crystal	symmetry	case	functional	remark	result	expt.
GaY3N4	P3m1, No. 156	-	PBEsol	doubtful	orientationally averaged electronic relative permittivity ε_r,∞ 7.224; n_avg (long-wavelength limit, mean over directions) 2.688	-
ordered In0.5Al0.5N	P3m1, No. 156	-	PBEsol	doubtful	orientationally averaged electronic relative permittivity ε_r,∞ 6.411	-
Zr3Sn3N8	Imm2, No. 44	-	r2SCAN	doubtful	orientationally averaged electronic relative permittivity ε_r,∞ 8.077	-
Ba2TiPbO6	Fm-3m	-	r2SCAN	-	orientationally averaged electronic relative permittivity ε_r,∞ 5.484; n_avg (long-wavelength limit, mean over directions) 2.342; birefringence Δn (n_e − n_o) 0.000	-
CdZn2Te3	P3m1	-1% uniaxial strain along [1-100]	PBE	doubtful	orientationally averaged electronic relative permittivity ε_r,∞ 9.159; n_avg (long-wavelength limit, mean over directions) 3.026	-
Ti2CO2	I-4m2, No. 119	-	PBE+D3(BJ)	doubtful	orientationally averaged electronic relative permittivity ε_r,∞ 8.481	-
Ba2OBr2	Cmmm, No. 65	-	PBE	-	orientationally averaged electronic relative permittivity ε_r,∞ 3.670	-
rock-salt AgCl	-	uniaxial strain ε = -1.6% along [001]	LDA	-	orientationally averaged electronic relative permittivity ε_r,∞ 5.389; n_avg (long-wavelength limit, mean over directions) 2.321; birefringence Δn (n_e − n_o) 0.043	unstrained AgCl (Fm-3m): refractive index 1.9803 (at 10000 nm, 297.05 K); unstrained AgCl (NaCl type, Fm-3m): electronic permittivity 4.01
periclase (MgO)	-	-	PBEsol+D3(BJ)	-	orientationally averaged electronic relative permittivity ε_r,∞ 3.212; n_avg (long-wavelength limit, mean over directions) 1.792; birefringence Δn (n_e − n_o) 0.000	electronic permittivity 2.95 (square of refractive index), refractive index 1.7 (infrared material)
AlN	F-43m, No. 216	-	PBE	-	orientationally averaged electronic relative permittivity ε_r,∞ 4.617; n_avg (long-wavelength limit, mean over directions) 2.149; birefringence Δn (n_e − n_o) 0.000	electronic permittivity 4.2 (zinc blende); AlN (P63mc): refractive index 2.15 (infrared)
ordered AgCl0.5Br0.5	R-3m, No. 166	-	PBE	doubtful	orientationally averaged electronic relative permittivity ε_r,∞ 5.453	-
GaP	R-3m, No. 166	(0001) biaxial strain, ε = +1.2%	PBEsol	doubtful	orientationally averaged electronic relative permittivity ε_r,∞ 12.73; n_avg (long-wavelength limit, mean over directions) 3.567	unstrained GaP (F-43m): refractive index 3.2 (298 K); unstrained GaP (zincblende, F-43m): electronic permittivity 9.11 (300 K, derived from refractive index data)
zinc-blende CdS	F-43m, No. 216	(001) biaxial strain, ε = +2%	PBE+D4	doubtful	orientationally averaged electronic relative permittivity ε_r,∞ 6.300; n_avg (long-wavelength limit, mean over directions) 2.510	unstrained CdS (hawleyite, F-43m): refractive index 2.5 (at 589 nm); unstrained CdS (zincblende, F-43m): electronic permittivity 5.27
YSc2N3	Cmcm, No. 63	-	r2SCAN	doubtful	orientationally averaged electronic relative permittivity ε_r,∞ 6.719	-
CuAu-ordered Ga0.5In0.5P	P-4m2, No. 115	(001) plane strained biaxially by +2.4%, remaining dimensions unchanged	PBEsol	doubtful	orientationally averaged electronic relative permittivity ε_r,∞ 12.40	-
Cd5ZnS6	P3m1, No. 156	(0001) biaxial strain, ε = -0.5%	PBEsol	doubtful	orientationally averaged electronic relative permittivity ε_r,∞ 6.257; n_avg (long-wavelength limit, mean over directions) 2.501	-
ZnTe	F-43m, No. 216	-	PBE	doubtful	orientationally averaged electronic relative permittivity ε_r,∞ 9.125	electronic permittivity 7.28
anatase TiO2	I4_1/amd, No. 141	-	PBE	-	orientationally averaged electronic relative permittivity ε_r,∞ 6.590; n_avg (long-wavelength limit, mean over directions) 2.567; birefringence Δn (n_e − n_o) -0.112	electronic permittivity 6.25 (anatase, at 600 nm), refractive index 2.55 (anatase, in air), size of the birefringence 0.073 (anatase, at 589 nm)
ScAlN2	P4/mmm	at 9 GPa	PBE	doubtful	orientationally averaged electronic relative permittivity ε_r,∞ 9.631	-
Zn3SSeTe	Imm2, No. 44	-	PBEsol	doubtful	orientationally averaged electronic relative permittivity ε_r,∞ 7.691; n_avg (long-wavelength limit, mean over directions) 2.773	-
elpasolite Cs2AgBiCl6	-	-	PBE	-	orientationally averaged electronic relative permittivity ε_r,∞ 3.994; n_avg (long-wavelength limit, mean over directions) 1.998; birefringence Δn (n_e − n_o) 0.000	-
w-BN	-	-	PBE	-	orientationally averaged electronic relative permittivity ε_r,∞ 4.601; n_avg (long-wavelength limit, mean over directions) 2.145; birefringence Δn (n_e − n_o) 0.037	BN (hexagonal layered (hBN), P63/mmc): size of the birefringence 0.9 (single crystal, at 250 nm, optically negative, imaging spectroscopic ellipsometry); BN (phase not stated): electronic permittivity 4.5; BN (zinc blende, F-43m): refractive index 2.1 (300 K, infrared)
Na3NbSe4	I-43m	-	PBE	doubtful	orientationally averaged electronic relative permittivity ε_r,∞ 6.215; n_avg (long-wavelength limit, mean over directions) 2.493	-
HfSiC2	P3m1, No. 156	-	PBE	doubtful	orientationally averaged electronic relative permittivity ε_r,∞ 13.36; n_avg (long-wavelength limit, mean over directions) 3.655	-